DFT results

RuCoAl2 [P4/mmm, no. 123] / revPBE (remark: without LO-TO splitting) / highest phonon wavenumber at q = 0 (without LO–TO splitting) 368 cm^-1
Sc2GeSiO7 [Cm, no. 8] / revTPSS / effective mass of electrons 2.25 m0
α-NaOH / DFT-PBE (remark: doubtful) / lattice parameter b 11.47 Å / nearest-neighbor distance averaged over all atoms 1.426 Å / distance from hydrogen to the closest atom in its first coordination shell 0.973 Å / first-shell H bond distance (max.) 0.973 Å; vs experimental value: b = 11.378 Å (294 K, X-ray diffraction, on the paper's own axes)
zinc-blende TaC / DFT-PBEsol / DOS within ~0.2 eV of EF 0.360 states/eV per atom / average Fermi velocity 6.934 10⁵ m/s
Rb2MoO4 [C2/m], +0.75% uniaxial strain along [100] / DFT-PBEsol (remark: doubtful) / effective mass of electrons 1.89 m0
InBPSb [P3m1, no. 156] / DFT-PBE / Debye temperature from elastic constants 345.8 K
Zn5Se2Te3 [R3m, no. 160] / Stillinger-Weber (force field) / V/N 26.1 Å³ per atom
cubic Sr2ZnMoO6, -1% biaxial strain in the (110) plane / DFT-PBE / V/N 12.7 Å³ per atom; vs experimental value: unstrained Sr2ZnMoO6 (I4/m): volume = 12.46 Å³/atom (diffraction)
RuNi3Si8 [P4/mmm, no. 123] / DFT-PBEsol / DOS within ~0.4 eV of EF 0.258 states/eV per atom
SnGe4Te5 [Cm, no. 8] / DFT-PBE / effective mass of electrons 0.23 m0
LuGdO3 [P3m1], on the lattice of LaGdO3 / DFT (r2SCAN) / total magnetic moment per atom 1.40 μB per atom
Hf3Si3N8 [Imm2, no. 44], at 16 GPa / PET-OMAD-S+D3(BJ) (machine-learned potential) / V/N 10.1 Å³ per atom